Calculated properties

Q: What does AM05+U+SOC give for tetragonal AuEuP [I-4m2, #119]?
A: The magnetization M is 2.33 μB per atom.

Task: estimate the PBEsol+D3(BJ) result for rhombohedral CsBrF6 (cesium hexafluorobromate(V)) [R-3m, #166] (+3% axial strain in the [0001] direction).
Answer: computed lowest direct bandgap 4.103 eV

Q: What does optB88-vdW give for orthorhombic Si4Ge3Sn [Amm2, #38] (pressure: 2 GPa)?
A: The computed bandgap is 0.00 eV.

Task: estimate the MS2 result for cubic NbAlPb2O6 [Fm-3m, #225].
Answer: E_form -2.26 eV per atom

Q: What does HSE give for trigonal GaScN2 [P3m1, #156] (pressure: 3 GPa)?
A: The computed lowest direct bandgap is 3.562 eV.

Task: estimate the HSE result for InGa4As5 [Cm].
Answer: cell volume per atom 23.9 Å³ per atom

Q: What does r²SCAN give for tetragonal PbO2 (plumbic oxide) [I41/amd, #141] (ε_biax = +3% in the (100) plane)?
A: The lattice parameter c is 11.07 Å, the density is 7.988 g/cc, the nearest-neighbor distance averaged over all atoms is 2.158 Å, the minimum first-shell coordination distance d_min of O is 2.152 Å, the longest O–X distance (X = first-shell neighbor) is 2.237 Å and the relative change in the (100) interplanar spacing is -2.410 %.
In experiments on unstrained PbO2 (P42/mnm), the density is 9640 kg/m³ (298 K).

Task: estimate the r²SCAN result for tetragonal Co5V4Sb5 [I-4, #82] (+2% (100) biaxial strain, out-of-plane dimension fixed).
Answer: strain energy 13.98 meV/atom and average of the two in-plane principal stresses (tension taken as positive) 6.429 GPa

Q: What does HISS give for triclinic C18H16N2O4 [P-1, #2] (remark: doubtful)?
A: The electron band mass is 2.77 m₀.

Q: What does r2SCAN+rVV10 give for monoclinic Ca3Sr2BaO6 [C2, #5]?
A: The electron band mass is 0.47 m₀.

Task: estimate the M08-HX result for trigonal GaBP2 [P3m1, #156] (ε_biax = +0.8% in the (11-20) plane).
Answer: computed lowest direct bandgap 3.612 eV

Q: What does r²SCAN give for YPdTl [P-62m]?
A: The a-axis lattice constant is 7.735 Å, the lattice parameter c is 3.862 Å, the density is 9.950 g/cc and the nearest-neighbor distance averaged over all atoms is 2.905 Å.
In the lab, it shows a = 7.748, c = 3.751 Å (diffraction).

Q: What does SCAN+rVV10 give for cubic Fe3MgO4 [Pm-3m, #221] (↑↑ spin arrangement)?
A: The N(E) within ~0.2 eV of E_F is 0.659 states/eV per atom, the spin polarisation of the electronic states near the Fermi level is -100 % and the maximum local spin moment is 3.668 μ_B.

Q: What does r2SCAN+SOC give for rhombohedral BiCsSSe [R3m, #160] (ε_biax = -0.8% in the (0001) plane)?
A: The electron band mass is 0.25 m₀.

Q: What does r²SCAN give for orthorhombic PbSnRu [Ima2, #46]?
A: The computed bandgap is 0.00 eV.

Task: estimate the GGA-PBEsol result for Al7N2P5 [I-4m2] (on the lattice of Ga7N2P5).
Answer: energy at which optical absorption first reaches 10 per micrometre 2.567 eV, reflectance at 589 nm 29.75 %, real part of the complex refractive index at 589 nm 3.384, real part of the complex refractive index at 193 nm 1.660 and extinction coefficient κ (λ = 193 nm) 2.649

Q: What does r2SCAN+D4 give for monoclinic C4Cl2F6Te [C2/c, #15] (remark: doubtful)?
A: The harmonic mean of the directional hole effective masses is 3.324 m₀.

Q: What does GGA-PBEsol give for tetragonal Sn2Ag6Ca [P4/mmm, #123]?
A: The density is 8.239 g/cc, the nearest-neighbor distance averaged over all atoms is 2.826 Å, the a-axis lattice constant is 4.491 Å, the lattice parameter c is 9.241 Å and the average distance from the Ca site to its 16 nearest neighbors is 3.574 Å.

Task: estimate the HSEsol result for tetragonal GaAlCo2Fe2Ti2 [P-4m2, #115].
Answer: computed bandgap 1.14 eV

Q: What does r²SCAN give for MgMnRu2 [R-3m] (+1.5% biaxial strain in the (0001) plane)?
A: The N(E) within ~0.4 eV of E_F is 1.019 states/eV per atom, the maximum local spin moment is 3.246 μ_B, the strain energy is 6.756 meV/atom and the average of the two in-plane principal stresses (tension taken as positive) is 5.022 GPa.

Q: What does GGA-PBEsol give for monoclinic In3AuCo2Ni4 [Pm, #6]?
A: The a-axis lattice constant is 5.130 Å, the lattice parameter b is 4.019 Å, the lattice parameter c is 7.329 Å, the density is 9.848 g/cc, the nearest-neighbor distance averaged over all atoms is 2.451 Å and the β (conventional cell) is 94.00 deg.

Q: What does r²SCAN give for hexagonal AlGaPt2Zr2 [P-6m2, #187] (+6.75% [1-100]/[0001] shear strain) (remark: doubtful)?
A: The minimum first-shell coordination distance d_min of Zr is 2.888 Å.

Task: estimate the r2SCAN+D3(BJ) result for monoclinic C34H28N4 [C2/m, #12] (pressure: 6 GPa).
Answer: a-axis lattice constant 18.23 Å, lattice parameter b 5.985 Å, lattice parameter c 11.60 Å, density 1.621 g/cc, nearest-neighbor distance averaged over all atoms 1.159 Å and minimum first-shell coordination distance d_min of N 1.150 Å
Measurements on C34H28N4 (C2/m) find b = 6.837 Å (single crystal, 296 K, single-crystal X-ray diffraction, on the paper's own axes).

Q: What does r²SCAN give for trigonal PtHf3Se8 [P-3m1, #164]?
A: The computed lowest direct bandgap is 1.293 eV.